DFT results

DFT (PBEsol) run on A15 Nb3Ge, -1.5% uniaxial strain along [110] finished: mean atomic volume = 16.6 Å³ per atom; vs experiment: unstrained Nb3Ge (Pm-3n): volume = 17.25 Å³/atom (diffraction)